We ran r²SCAN on NaCaSiO3(OH) (space group P21) and found that its volume per atom is 11.6 Å^3/atom. Experimentally, it has a volume of 11.62 Å³/atom (diffraction).
When GaCs<sub>3</sub>ICl<sub>5</sub> (space group F-43m, no. 216) is calculated with GGA-PBE, the volume per atom is 40.4 Å^3/atom.
When Mn<sub>3</sub>Li<sub>2</sub>O<sub>6</sub> (space group C2/m, no. 12) is calculated with r²SCAN, the volume per atom is 9.8 Å^3/atom.
We ran r²SCAN+rVV10 on TaW4S (space group P4/nmm) and found that its volume per atom is 16.2 Å^3/atom.